r²SCAN+rVV10 run on ScYSe3 (space group Cmcm), (023) face finished: surface energy γ = 0.8 J/m2
r2SCAN run on LiBa3Os2O9 (space group P63/mmc) finished: net magnetic moment μ = 0.2 μB per atom
r²SCAN+rVV10 run on Sn7Ti3O20 (space group Cmmm) finished: E_f = -2.4 eV atom⁻¹
r2SCAN run on InBiLi4O6 (space group C2) finished: net magnetic moment μ = 0.0 μB per atom
r2SCAN run on MnCd3Te4 (space group I-42m), temperature: 300, grain: 50 (remark: without scattering by spins) finished: largest principal value of the r2SCAN BTE lattice thermal conductivity tensor at 300 K = 4.86 W m-1 K-1, lattice contribution to the thermal conductivity at 300 K (directional average, single isotope per element, r2SCAN + BTE) = 4.82 W m-1 K-1, aa component of the lattice thermal conductivity tensor at 300 K (BTE with r2SCAN force constants) = 4.86 W m-1 K-1, b-axis lattice thermal conductivity at 300 K from the Boltzmann transport equation with r2SCAN = 4.86 W m-1 K-1, c-axis κ_lat at 300 K from first-principles Boltzmann transport (r²SCAN) = 4.61 W m-1 K-1
r2SCAN run on Tl2Pr (space group Cmmm), (131) face finished: WF = 3.5 eV
r2SCAN run on CsHgTl4 (space group Pmma) finished: net magnetic moment μ = 0.0 μB per atom
r2SCAN run on wurtzite-stannite MnCu2SiS4 finished: largest site-resolved magnetic moment = 4.18 μ_B, magnetisation μ_0M = 0.00 T, E(lowest non-FM order) − E(FM) = -5 meV per magnetic atom; vs measured: ordered moment = 4.1 μB (for Mn, 2 K, neutron powder diffraction)